Calculated properties

Crystal  Symmetry  System  Functional  V/N [Å3/atom]  expt.
La1 O3 Sc1  P-6m2, hexagonal  at 1.5 GPa  rev-vdW-DF2  18.4  La1 O3 Sc1 (Pnma) at ambient pressure: volume 13.31 Å³/atom (diffraction)
face-centered cubic La  -  -  r²SCAN  36.7  volume 37.30 Å³/atom (diffraction)
Y2TlAg  Fm-3m  -  LDA  23.7  -
alpha-MgH2  P42/mnm  at 2.5 GPa  LAK  9.6  MgH2 (P42/mnm) at ambient pressure: volume 10.27 Å³/atom (diffraction)